How well do first-principles methods describe Ta2AlC (P63/mmc)?

### Band gap
| source | value | notes |
|---|---|---|
| LDA | 0.00 eV | calculated |
| lab | 0 eV | 211 MAX phase, a metal, no gap |

### Young's modulus
| source | value | notes |
|---|---|---|
| LDA | 334 GPa | calculated |
| lab | 292 GPa | polycrystal, experiment |

### Bulk modulus
| source | value | notes |
|---|---|---|
| LDA | 214 GPa | calculated |
| lab | 251 GPa | MAX phase |

### Shear modulus
| source | value | notes |
|---|---|---|
| LDA | 135 GPa | calculated |
| lab | 121 GPa | polycrystal, experiment |

### Density
| source | value | notes |
|---|---|---|
| LDA | 12.03 g/cm³ | calculated |
| lab | 11.46 g/cm³ | - |